Computed values

Within GLLB-SC, Al4Te2SeS (space group P3m1) (+2% uniaxial strain along [1-100], other dimensions held) is found to have a hole mass (harmonic mean over directions) of 0.403 m_e.
ScGaSe2Te (space group R3m, No. 160) was studied in PBE+D3(BJ), where its density equals 5.591 g/cm³, its mean distance to the nearest neighbour equals 2.673 Å, its lattice constant a equals 3.821 Å, its lattice constant c equals 28.20 Å and its mean distance from the Sc site to its 6 nearest neighbours equals 2.795 Å.
CdZn3O4 (space group R3m, No. 160) was studied in PBE, where its formation energy equals -1.29 eV per atom.
Y2Bi2SbCl (space group P3m1, No. 156) was studied in LDA, where its calculated band gap equals 0.00 eV.
Within MACE-MPA-0 (machine-learned potential), PtNi3SiGe3 (space group Pm, No. 6) is found to have a shear modulus (Hill average) of 53.95 GPa, a Young's modulus (Hill average) of 142.7 GPa, a Poisson's ratio (Hill average) of 0.322, a longitudinal speed of sound in a polycrystal of 4.761 km/s, a transverse speed of sound in a polycrystal of 2.438 km/s and an elastic Debye temperature of 336.5 K.
WMoN2 (space group Pmma, No. 51) (+3% strain along the [010] axis, no transverse cell relaxation) was studied in SevenNet-l3i5 (machine-learned potential), where its energy relative to the unstrained cell equals 12.96 meV/atom and its uniaxial stress, positive in tension equals 12.89 GPa.
TaSi2C3 (space group P3m1, No. 156) ((11-20) plane strained biaxially by +0.5%) was studied in PBE, where its density of states within about 0.4 eV of the Fermi level equals 0.288 states/eV per atom, its energy relative to the unstrained cell equals 0.829 meV/atom and its mean in-plane stress, positive in tension equals 2.287 GPa.
Within r2SCAN, LaZn2 (space group Imma) is found to have a density of 6.750 g/cm³, a mean distance to the nearest neighbour of 2.799 Å, a lattice constant a of 4.672 Å, a lattice constant b of 7.581 Å, a lattice constant c of 7.492 Å and a mean distance from the Zn site to its 4 nearest neighbours of 2.703 Å. Measurements on LaZn2 (Imma) find a = 4.689, b = 7.638, c = 7.593 Å (diffraction, on the paper's own axes).
Hf2ZrGeO8 (space group Cm, No. 8) was studied in mBJ (remark: doubtful), where its hole mass (harmonic mean over directions) equals 8.236 m_e.
Within SevenNet-l3i5 (machine-learned potential), Li4Ti2SiGeO10 (space group P-4m2, No. 115) is found to have a volume of 10.8 Å³ per atom.
LuFeBC (space group P4mm, No. 99) was studied in PBEsol, where its net magnetic moment equals 0.36 μB per atom.
Within SevenNet-0+D3(BJ) (machine-learned potential), LaBiGa2O6 (space group R3, No. 146) (remark: without LO-TO splitting) is found to have a highest zone-center phonon frequency of 660 cm⁻¹.
CdSn5S6 (space group Pm) was studied in HSE06, where its calculated band gap equals 1.07 eV.
GaAl3As4 (space group P-3m1) was studied in r2SCAN+rVV10, where its calculated band gap equals 0.00 eV. In the lab, Ga0.25Al0.75As (alloy, F-43m) shows a band gap of 2.0 eV (300 K, indirect, Schottky barrier photoresponse).
Within PBEsol, wurtzite MgO (space group P63mc) (-1.5% biaxial strain in the (11-20) plane) is found to have a strain normal to the (11-20) plane of 1.682 %.
Within PBE, GaAlO3 (space group R-3, No. 148) is found to have a calculated smallest direct gap of 3.926 eV. When GaAlO3 (alloy, R-3c) is measured, the band gap is 6.45 eV (film, XPS energy-loss onset).
CoNi3Ge2Si2 (space group Pm) was studied in SCAN (remark: doubtful: it includes the strain energy of another functional's geometry), where its formation energy equals -0.42 eV per atom.
rock-salt YN (uniaxial strain ∥ [110]: +0.8%) was studied in B3LYP, where its calculated band gap equals 1.62 eV. Measurements on unstrained YN (Fm-3m) find a band gap of 1.5 eV.
Within PBE, AlBP2 (space group P-4m2, No. 115) is found to have a density of 2.586 g/cm³, a mean distance to the nearest neighbour of 2.126 Å, a lattice constant a of 3.497 Å, a lattice constant c of 5.238 Å and a mean distance from the Al site to its 4 nearest neighbours of 2.324 Å.
WSSe (space group P3m1, No. 156) was studied in PBE+D3(BJ), where its density equals 8.777 g/cm³, its mean distance to the nearest neighbour equals 2.452 Å, its lattice constant a equals 3.216 Å and its lattice constant c equals 24.92 Å.
Within LDA, SnSi5 (space group P3m1, No. 156) ((0001) plane strained biaxially by -1%) is found to have an energy relative to the unstrained cell of 2.510 meV/atom and a mean in-plane stress, positive in tension of -1.874 GPa.
InGa5As6 (space group R3, No. 146) (constrained to the InGa5P6 lattice) was studied in PBEsol, where its mean distance to the nearest neighbour equals 2.369 Å and its mean distance from the As site to its 4 nearest neighbours equals 2.388 Å.
A 2D sheet of Ti3SnSe8 (biaxial in-plane strain ε = +1%) was studied in SCAN, where its work function equals 5.58 eV.
A sheet of WVSSe3 (on the lattice of WMoSSe3) was studied in r2SCAN, where its density of states within about 0.2 eV of the Fermi level equals 0.600 states/eV per atom.
Within PBEsol, GeSiN2O (space group Cc, No. 9) ((001) plane strained biaxially by +1%) is found to have a calculated band gap of 3.67 eV.
Within SevenNet-0 (machine-learned potential), MoSeTe (space group Pmmn, No. 59) (remark: doubtful: it includes the strain energy of another functional's geometry) is found to have a formation energy of -0.53 eV per atom.
Within PBEsol+U, HfGeSi2O8 (space group Immm, No. 71) (constrained to the HfSnSi2O8 lattice) is found to have a mean electron effective mass of 0.31 electron masses.
RuCoPdSi6 (space group I4mm, No. 107) was studied in PBE (remark: doubtful: it includes the strain energy of another functional's geometry), where its formation energy equals -0.32 eV per atom.
ThCo2Ge2 (space group P4/nmm) (spins alternating (110) planes) was studied in LDA (remark: doubtful), where its net magnetic moment equals 0.01 μB per atom.
Within PBEsol, KTaO3 (space group Pm-3m) (remark: without LO-TO splitting) is found to have a highest zone-center phonon frequency of 533 cm⁻¹. Measurements on it find a highest zone-centre phonon of 546 cm⁻¹ (single crystal, 300 K, hyper-Raman scattering).
HfZr3C4 (space group P4/mmm) (-1% biaxial strain in the (001) plane) was studied in PBEsol, where its lattice constant a equals 3.258 Å, its lattice constant c equals 9.350 Å, its density equals 8.367 g/cm³, its mean distance to the nearest neighbour equals 2.304 Å, its shortest distance from C to its first shell of neighbours equals 2.304 Å and its longest distance from C to its first shell of neighbours equals 2.356 Å.
Within rigid-ion Morse (force field), Ba3ZrTi2O9 (space group Pmm2, No. 25) (uniaxial strain ∥ [001]: +2%) (remark: doubtful) is found to have a volume of 13.7 Å³ per atom.